Simulation summary

Q: What does PET-MAD-S 1.6 (machine-learned potential) give for Li₄GeCS₆ in Cm, #8?
A: The frequency of the lowest Γ-point optical mode (negative values denote imaginary frequencies) is 62.00 cm^-1.

Q: What does rev-vdW-DF2 give for NbWSn₂Te₈ in P3m1, #156 (at 6 GPa)?
A: The cell volume per atom is 24.8 A^3/atom.

Q: What does PBEsol give for In₃Au in Fm-3m, #225?
A: The cell volume per atom is 22.8 A^3/atom.

Task: estimate the r2SCAN+rVV10 result for SnHgZnTe₃ in Cm, #8.
Answer: hole effective mass mh* harmonically averaged over directions 0.545 m_0

Q: What does PBEsol give for β1-NiZn (+3% biaxial strain in the (001) plane, other dimensions held) (remark: without LO-TO splitting)?
A: The highest Γ-point phonon frequency is 247 cm^-1.

Task: estimate the r2SCAN result for Na₂Li₄V₂O₇ in C2, #5.
Answer: magnetization M 0.00 μB per atom

Task: estimate the PBE+D3(BJ) result for Ga2SeS in R3m.
Answer: cell volume per atom 22.9 A^3/atom

Task: estimate the PBE+D3(BJ) result for NaSbCl₂I₂ in P3m1, #156 (at 3 GPa).
Answer: cell volume per atom 26.8 A^3/atom

Q: What does LDA give for As₂OSe₂ in P4/nmm, #129?
A: The cell volume per atom is 18.0 A^3/atom.

Q: What does GLLB-SC give for BeCd₃S₂Se₂ in P3m1, #156 (+1% biaxial strain in the (11-20) plane)?
A: The hole effective mass mh* harmonically averaged over directions is 0.461 m_0.

Q: What does rev-vdW-DF2 give for Sc₂Ge₂Te₅ in P-3m1, #164 (+1% uniaxial strain along [1-100])?
A: The length of lattice vector a is 4.199 Å, the lattice parameter c is 17.01 Å, the mass density is 5.617 g cm⁻³, the mean distance to the closest neighbouring atom is 2.918 Å, the shortest Te–neighbor distance in the first coordination shell is 2.844 Å and the largest Te–ligand distance in the first coordination shell is 3.080 Å.

Task: estimate the PBE result for β-lead difluoride.
Answer: frequency of the lowest Γ-point optical mode (negative values denote imaginary frequencies) 98.52 cm^-1, average ε∞ 3.287, n∞ (orientational average) 1.813 and birefringence n∥ − n⊥ relative to the optic axis 0.000
When it is measured, the electronic permittivity is 2.9 (fluorite, approximate value) and the refractive index is 1.8155 (β, at 404.656 nm, 291.65 K).

Q: What does r2SCAN give for Ca2MgPbGe2 in P-4m2 (-1.2% biaxial strain in the (110) plane) (remark: doubtful)?
A: The electronic density of states near the Fermi level (within about 0.2 eV) is 0.171 states/eV per atom.

Task: estimate the r2SCAN result for Ti3VSi8 in Amm2.
Answer: largest Ti–ligand distance in the first coordination shell 2.804 Å

Task: estimate the PET-OMAD-S (machine-learned potential) result for rock-salt TiN in Fm-3m (+1% uniaxial strain along [111]).
Answer: frequency of the lowest Γ-point optical mode (negative values denote imaginary frequencies) 529.3 cm^-1

Task: estimate the PET-OMat-S+D3(BJ) (machine-learned potential) result for wurtzite aluminum monophosphide in P6₃mc, #186 (+2% uniaxial strain along [1-100]).
Answer: E_strained − E_unstrained 3.059 meV/atom and longitudinal stress in uniaxial tension (+) or compression (−) 2.478 GPa

Q: What does PBEsol give for rock salt aluminium arsenide (-3% biaxial strain in the (001) plane)?
A: The electronic density of states near the Fermi level (within about 0.2 eV) is 0.356 states/eV per atom, the Fermi velocity averaged over the Fermi surface is 7.489 10⁵ m/s and the mean biaxial stress (tension positive) is -7.205 GPa.

Q: What does PET-OMat-S (machine-learned potential) give for PdPtCo₂O₄ in C2/m, #12 (+3% uniaxial strain along [001])?
A: The cell volume per atom is 10.7 A^3/atom.

Q: What does PBEsol give for In₄O₄SeS in P-6m2, #187 (+1% biaxial strain in the (0001) plane)?
A: The E_strained − E_unstrained is 1.576 meV/atom and the mean biaxial stress (tension positive) is 1.861 GPa.

Q: What does PBEsol give for a nanosheet of Sb₂SeTe₂ (-0.8% biaxial strain in its plane)?
A: The mean distance to the closest neighbouring atom is 2.929 Å, the distance between the outermost atomic planes is 7.284 Å, the shortest Te–neighbor distance in the first coordination shell is 2.964 Å and the largest Te–ligand distance in the first coordination shell is 3.125 Å.

Q: What does SevenNet-l3i5 (machine-learned potential) give for Mg4ScNbO8 in I-4?
A: The Voigt–Reuss–Hill shear modulus is 29.04 GPa, the E_VRH is 78.08 GPa, the elastic constant C11 is 105.3 GPa, the elastic constant C12 is 71.89 GPa, the elastic constant C13 is 71.99 GPa and the elastic constant C33 is 110.6 GPa.

Q: What does PBE give for a sheet of Hf2S2SeTe (remark: doubtful)?
A: The work function φ is 4.85 eV.

Task: estimate the PBE+D3(BJ) result for alpha-Bi₂SeO₅ (-0.8% biaxial strain in the (001) plane).
Answer: length of lattice vector a 11.29 Å, b-axis lattice constant 16.29 Å, lattice parameter c 5.549 Å, mass density 7.506 g cm⁻³, mean distance to the closest neighbouring atom 1.953 Å and shortest Se–neighbor distance in the first coordination shell 1.710 Å
When Bi2SeO5 (Aem2) is measured, a = 11.425, b = 16.244, c = 5.487 Å (293 K, diffraction, on the paper's own axes).

Task: estimate the HSE06@PBE result for epsilon-molybdic oxide (-0.8% uniaxial strain along [010]).
Answer: calculated VBM–CBM gap 3.50 eV
When unstrained MoO3 (α, orthorhombic, Pnma) is measured, the optical gap is 3.1 eV (powder, 298 K, approximate, UV-Vis diffuse reflectance).